{"compound": "titanium platinum palladium silicide Ti2PtPdSi2", "space_group": "#31", "system": "+1.2% uniaxial strain along [001]", "method": "PET-OMat-S (machine-learned potential)", "E(ε) − E(0) [meV/atom]": 1.574, "uniaxial stress σ (positive in tension) [GPa]": 2.788}
{"compound": "2H-copper gallium oxide", "system": "+1% biaxial strain in the (11-20) plane", "method": "DFT-LDA", "calculated energy band gap [eV]": 1.08, "lab value": "unstrained CuGaO2 (delafossite): optical gap 3.6 eV (direct absorption edge)"}
{"compound": "YBaCuFeO5", "space_group": "#99", "method": "DFT-LDA", "mean atomic volume [A^3/atom]": 11.9}
{"compound": "gray tin (tin)", "method": "GGA-PBE", "electronic density of states near the Fermi level (within about 0.2 eV) [states/eV per atom]": 0.060, "G_VRH [GPa]": 21.34, "E_Hill [GPa]": 53.72, "C11 [GPa]": 57.49, "C12 [GPa]": 26.87, "C44 [GPa]": 26.67, "lab value": "C11 69 GPa (inelastic neutron scattering), C12 33 GPa (inelastic neutron scattering data), C44 36.2 GPa (gray tin, 300 K); Sn (I41/amd): shear modulus 18.4 GPa (cast), Young's modulus 55 GPa (polycrystal, rolled)"}